DFT results

Formula, Space group, Case, Functional, Remark, Result, experimental value
monoclinic In2NaKI3Br, Pm, -, DFT-r2SCAN, -, formation energy -1.20 eV per atom, -
orthorhombic Cu3Mg5, Cmmm, -, DFT-PBEsol, -, formation energy 0.00 eV per atom, -
orthorhombic Ni2AuCa2, Immm, cell parameters taken from Ca2RhNi2, DFT-r2SCAN, -, electron-phonon coupling constant λ 0.220; electrons' mean free path at 300 K 10.67 nm, -
TaMo6, R-3m, -1% biaxial strain in the (0001) plane, EAM (force field), -, lowest optical phonon at the zone centre (negative if imaginary) 142.1 cm⁻¹, -
Ba2Ni3, P-3m1, -, DFT-PBEsol, -, shear modulus (Hill average) 12.20 GPa; Young's modulus (Hill average) 32.38 GPa; elastic constant C11 105.9 GPa; elastic constant C12 32.49 GPa; elastic constant C13 5.56 GPa; elastic constant C33 34.50 GPa, -
SrIn4AgPd2, Immm, -, optB86b-vdW, -, density of states within about 0.2 eV of the Fermi level 0.397 states/eV per atom, -
α-PbO2-type GeO2, -, +1.5% [010]/[100] shear strain, DFT-PBEsol, -, static dielectric constant 14.2, "unstrained GeO2 (P42/mnm): static permittivity 14.5 (single crystal, in the basal plane, infrared reflectance)"
trigonal ordered Sc0.5Al0.5N, P3m1, -, GW (G0W0@r2SCAN), -, calculated smallest direct gap 4.707 eV, -
Zr2NbAuN, P4/mmm, -, MACE-MPA-0 (machine-learned potential), -, bulk modulus 162 GPa, -
triclinic Si4SeS5O2, P1, -, DFT-r2SCAN, -, static dielectric constant 6.5, -
triclinic Hg2CdMg3Se2Te4, P1, -, DFT-PBEsol, doubtful: it relaxed to a cell whose proportions differ from the given one's by over 8%, longitudinal speed of sound in a polycrystal 3.275 km/s; transverse speed of sound in a polycrystal 1.553 km/s; elastic Debye temperature 164.8 K, -
rhombohedral ZrSc2CaO6, R3, -, r2SCAN+D3(BJ), -, lowest optical phonon at the zone centre (negative if imaginary) 179.1 cm⁻¹; mean electronic relative permittivity 4.178; long-wavelength refractive index (mean over directions) 2.044; birefringence (extraordinary less ordinary index) -0.068, -